Computed values

crystal  symmetry  case  theory  remark  result  lab value
NbW₂Mo₈  C2/m  +2.4% (001) biaxial strain  r²SCAN  -  density of states within about 0.4 eV of the Fermi energy 0.534 states/eV per atom; total energy per atom referenced to zero strain 23.14 meV/atom; average in-plane stress (tensile positive) 9.529 GPa  -
Hg2GaAlCl4  Cm  -  PBEsol  doubtful  lattice parameter b 12.56 Å  -
Fe₂SiGe  P2₁  -  v2-sregTM  -  density of states within about 0.2 eV of the Fermi energy 0.723 states/eV per atom; degree of spin polarisation around E_F -72.36 %; maximum site-projected spin moment 1.145 μB  -
Ga3Al5PAs7  R3m  at 4.5 GPa  MVS  -  average electron effective mass 0.33 m_0  -
MoCo₂Cu  I4/mmm  -  HSE12s  -  theoretical bandgap 0.00 eV  -
MgHg₂ZnSe₄  C2  -  MACE-MPA-0 (machine-learned potential)  -  average volume per atom 28.0 A^3/atom  -
AgCuBrI  P3m1  -  PBEsol  -  lowest Γ-point phonon frequency excluding acoustic modes (imaginary reported as negative) 27.20 cm-1  -
ZrCoNi₆  P4/mmm  -  EAM (force field)  -  elastic tensor component C44 103.2 GPa; VRH Poisson's ratio 0.325; longitudinal sound velocity v_l (polycrystalline) 5.302 km s⁻¹; speed of sound (shear waves, polycrystal) 2.699 km s⁻¹; Θ_D (elastic) 395.6 K  -
Mg4Cd4S7Se  P3m1  -  TASK  -  average electron effective mass 0.29 m_0  -
AgYF₄  P4/mmm  -  LDA  -  theoretical bandgap 2.39 eV  -
SrCaIrGaO₆  Cm  +1% uniaxial strain parallel to [001]  SevenNet-l3i5 (machine-learned potential)  -  average volume per atom 12.1 A^3/atom  -
MoMnIr₆  P6̄m2  -  PBEsol  not the ground state  net spin moment 0.27 μ_B/atom  -
Ni5S  C2/m  -  PBEsol  -  lowest Γ-point phonon frequency excluding acoustic modes (imaginary reported as negative) -92.77 cm-1  -
MoMnAs  P4̄3m  -  AM05  doubtful: it includes the strain energy of another functional's geometry  formation energy from the elements 0.02 eV/atom  -
C₄H₂N₂S₄  P2₁/c  4.5 GPa  r2SCAN+rVV10  -  average volume per atom 12.2 A^3/atom  -
GeO₂  I4₁/amd  -  PBEsol  -  average volume per atom 10.5 A^3/atom  GeO2 (P42/mnm): volume = 9.20 Å³/atom (diffraction)
BaLuCuCoO₅  P4mm  -  r²SCAN  -  density of states within about 0.2 eV of the Fermi energy 0.244 states/eV per atom; degree of spin polarisation around E_F -34.61 %; maximum site-projected spin moment 2.888 μB  -
cubic SnTe  -  -  PBEsol  -  reflectance (589 nm) 72.66 %; index of refraction at 589 nm 3.192; extinction coefficient κ (λ = 589 nm) 5.396; index of refraction at 193 nm 1.475; extinction coefficient κ (λ = 193 nm) 2.108  refractive index = 6.5 (rock salt, 300 K)
NaHSe  P2₁/m  -  PBEsol  doubtful  unit cell dimension a 3.949 Å; lattice parameter b 4.753 Å; conventional-cell β 99.43 degrees  -
Sr₂VO₃  C2/m  -  HISS  -  maximum site-projected spin moment 2.481 μB  -
MoPt₃  Pmmn  -  r²SCAN  -  bulk modulus 290 GPa  -
C10H8Br2Cl2N2Pt  P-1  at 2 GPa  r2SCAN+D3(BJ)  -  maximum first-shell bond length around carbon 1.384 Å; relative volume variation -9.774 %  -
Ge₂SeTe  Cm  -  rev-vdW-DF2  -  theoretical bandgap 0.49 eV  -
CoNiAgCu  Pmm2  +1% uniaxial strain along [001], other dimensions held  PBEsol  -  density of states within about 0.2 eV of the Fermi energy 1.149 states/eV per atom; Fermi-surface average of v_F 2.395 10⁵ m/s; degree of spin polarisation around E_F -65.29 %; maximum site-projected spin moment 1.668 μB; orbital part of the moment on the most strongly magnetic element 0.121 μB; total energy per atom referenced to zero strain 0.890 meV/atom  -